According to r2SCAN, CrNi5Pd2 in I4/mmm, No. 139 has an average interband dielectric loss factor ε″ over the 800–2500 nm band of 66. According to r2SCAN, CrTi3(PO4)6 in R3, No. 146 has a Cr 3d electron count per atom (filled states) of 4.0, a band center ε_3d − E_VBM of occupied Cr states of -4.55 eV, a Ti 3d electron count per atom (filled states) of 1.9, a band center ε_3d − E_VBM of occupied Ti states of -3.91 eV, a P 3p electron count per atom (filled states) of 1.0 and a band center ε_3p − E_VBM of occupied P states of -5.13 eV. At the r2SCAN level, CrRh2Au in P4/mmm shows a density of states at the Fermi energy including spin-orbit interaction of 0.81 per eV per atom. At the r2SCAN level, Hf2FeCo3 in R-3m, No. 166 shows a Co-site V_zz of -3.74 ×10²¹ V/m², a quadrupole asymmetry parameter for cobalt of 0.28, a Co quadrupolar coupling constant C_Q (absolute value) of 37.9 MHz and a highest Co NQR frequency of 8.07 MHz. According to r2SCAN, K7SrLu2B15O30 in R32, No. 155 has a minimum B–O interatomic distance of 1.33 Å, a minimum Lu–O interatomic distance of 2.17 Å, a minimum Sr–O interatomic distance of 2.51 Å and a minimum K–O interatomic distance of 2.70 Å. At the r2SCAN level, TiCoRhGe in F-43m, No. 216 shows a 400–700 nm absorption cross section per volume of a sphere in water in the small-particle limit of 6.0 μm²/μm³ and a 700–1350 nm absorption cross section per volume of a sphere in water in the small-particle limit of 2.2 μm²/μm³. At the r2SCAN level, Hf4AlP in P4/mcc, No. 124 shows an average Bader charge of Hf of 0.72 e, an average Bader charge of Al of -1.19 e and an average Bader charge of P of -1.68 e. According to r²SCAN+rVV10, C4H12N2S2Zn in C2/c, No. 15 has a Zn quadrupolar coupling constant C_Q (absolute value) of 13.6 MHz, a highest Zn NQR frequency of 4.04 MHz, a S-site V_zz of 20.0 ×10²¹ V/m², a quadrupole asymmetry parameter for sulfur of 0.48, a S quadrupolar coupling constant C_Q (absolute value) of 33.6 MHz and a highest S NQR frequency of 17.4 MHz. At the r2SCAN level, Ti2Co3Zn in P4/mmm, No. 123 shows a reflectance at 450 nm of 54 %, a reflectance at 550 nm of 55 %, a reflectance at 633 nm of 51 % and a reflectance at 650 nm of 51 %. At the r2SCAN level, Mn2Au8In in C2/m, No. 12 shows a ⟨V_Bader⟩(Mn) of 11.2 Å³, a ⟨V_Bader⟩(Au) of 19.3 Å³ and a ⟨V_Bader⟩(In) of 15.4 Å³. According to r2SCAN, Na3PSe3S in R3c, No. 161 has a Se-site V_zz of 48.0 ×10²¹ V/m², a quadrupole asymmetry parameter for selenium of 0.05, a S-site V_zz of 20.1 ×10²¹ V/m², a quadrupole asymmetry parameter for sulfur of 0.00, a S quadrupolar coupling constant C_Q (absolute value) of 33.7 MHz and a highest S NQR frequency of 16.8 MHz. According to r²SCAN+rVV10, K2ThSeS2 in C2/m has an electron effective mass along an axis tilted 10 degrees from [101] of 0.75 m_e, an effective electron mass in the b direction of 0.89 m_e and an electron effective mass along an axis tilted 7 degrees from [10−1] of 1.3 m_e. According to r2SCAN, CaAu3AlSn in C2/c, No. 15 has an imaginary dielectric function ε_2 (interband only) at 0.5 eV of 86, an imaginary dielectric function ε_2 (interband only) at 0.75 eV of 77, an imaginary dielectric function ε_2 (interband only) at 1 eV of 61, an imaginary dielectric function ε_2 (interband only) at 1.25 eV of 45, an imaginary dielectric function ε_2 (interband only) at 1.5 eV of 35 and an imaginary dielectric function ε_2 (interband only) at 2 eV of 20. At the r2SCAN level, La2Pd5Cu2Ag in P4/mbm, No. 127 shows a 400–700 nm absorption cross section per volume of a sphere in water in the small-particle limit of 14 μm²/μm³ and a 700–1350 nm absorption cross section per volume of a sphere in water in the small-particle limit of 5.3 μm²/μm³. At the r2SCAN level, K3InF6 in Pn-3, No. 201 shows a volume of 18 Å³ per atom. When K3InF6 (Fd-3) is measured, the volume is 17.36 Å³/atom (diffraction). According to r2SCAN, Sr6CrN5 in P63/mcm, No. 193 has a magnetization M of 0.0 Bohr magnetons per atom. According to r2SCAN, Zr4Pt2In5 in P2/m has a single-crystal elastic constant C11 of 169 GPa, a single-crystal elastic constant C12 of 55.4 GPa, a single-crystal elastic constant C13 of 73.0 GPa, a single-crystal elastic constant C22 of 119 GPa, a single-crystal elastic constant C23 of 95.0 GPa and a single-crystal elastic constant C33 of 192 GPa. According to r2SCAN, KIrPtGe2 in I-4m2, No. 119 has a 400–700 nm absorption cross section per volume of a sphere in water in the small-particle limit of 15 μm²/μm³ and a 700–1350 nm absorption cross section per volume of a sphere in water in the small-particle limit of 4.6 μm²/μm³. According to r2SCAN, Ba3Pd2Sn3 in Cmcm, No. 63 has a Ba 5p electron count per atom (filled states) of 6.0, an occupied Ba 5p band center relative to the Fermi level of -13.95 eV, a Pd 4d electron count per atom (filled states) of 9.5, an occupied Pd 4d band center relative to the Fermi level of -2.89 eV, a Sn 5s electron count per atom (filled states) of 1.6 and an occupied Sn 5s band center relative to the Fermi level of -7.04 eV. At the r2SCAN level, C15 LuFe2 in Fd-3m shows a net magnetization of 0.92 T and a spin polarization at E_F of -74 %. In experiments on LuFe2 (Fd-3m), the saturation moment per atom is 1 μB (upper end of the range 2.85-3.00 quoted from two earlier measurements). According to r²SCAN+rVV10, KBa2PaSe5 in Immm, No. 71 has a m*_DOS (electrons) of 9.0 m_e, a N_c at 300 K of 6.7e+20 cm^-3, an energy separation to the next conduction band of 0.00 eV, a hole eff. mass of 1.1 m_e, a DOS effective mass m*_DOS (holes) of 2.6 m_e and a N_v at 300 K of 1.1e+20 cm^-3. At the r2SCAN level, SrAgZnF6 in C2/c, No. 15 shows an enthalpy of formation of -2.7 eV/atom. At the HSE06 level, C16H12F2N2O in P-1, No. 2 shows a theoretical E_g^dir of 2.96 eV and a theoretical E_g (with SOC) of 2.89 eV. According to r2SCAN, Cs2AuF6 in C2/m, No. 12 has an avg. spin mag. moment per Au (own + induced) of 1 μ_B. At the r2SCAN level, MgPd14Al in P4/mmm, No. 123 shows an unscreened Drude plasma energy of 4.81 eV, a minimum unscreened plasma energy over polarizations of 4.31 eV, a −Re(ε)/Im(ε) at a wavelength of 633 nm of 0.69, an opaque-surface solar absorptance α_sol of 29 %, a VLT (10 nm film) of 24 % and a width of the hyperbolic frequency range of 0.00 eV. At the r²SCAN+U level, Zn3FeO4 in Amm2 shows a K_0 of 143 GPa. At the r2SCAN level, Sr2RhPd3Ga4 in P-4m2, No. 115 shows a 400–700 nm absorption cross section per volume of a sphere in water in the small-particle limit of 29 μm²/μm³ and a 700–1350 nm absorption cross section per volume of a sphere in water in the small-particle limit of 4.2 μm²/μm³. According to r²SCAN+rVV10, CuSb6O8(SO4)2 in P-1, No. 2 has a Cu-site V_zz of -9.93 ×10²¹ V/m², a quadrupole asymmetry parameter for copper of 0.31, a Cu quadrupolar coupling constant C_Q (absolute value) of 52.8 MHz, a highest Cu NQR frequency of 26.8 MHz, a S-site V_zz of -2.43 ×10²¹ V/m² and a quadrupole asymmetry parameter for sulfur of 0.71. At the r2SCAN level, Zr3Al in Pm-3m shows a Zr 4d electron count per atom (filled states) of 3.1, an occupied Zr 4d band center relative to the Fermi level of -1.54 eV, an Al 3p electron count per atom (filled states) of 2.4 and an occupied Al 3p band center relative to the Fermi level of -2.27 eV. At the r²SCAN+rVV10 level, K2NaLiTe2 in Ibam, No. 72 shows a Na quadrupolar coupling constant C_Q (absolute value) of 0.780 MHz, a highest Na NQR frequency of 0.419 MHz, a Li-site V_zz of -0.017 ×10²¹ V/m², a quadrupole asymmetry parameter for lithium of 0.56, a Li quadrupolar coupling constant C_Q (absolute value) of 0.016 MHz and a highest Li NQR frequency of 0.009 MHz. According to r2SCAN, Co5Ni6Ir in Immm has an average Bader charge of Co of 0.20 e, an average Bader charge of Ni of -0.06 e and an average Bader charge of Ir of -0.65 e. At the r2SCAN level, Sc4GeC2S in P-6m2, No. 187 shows a theoretical band gap E_g of 0.0 eV.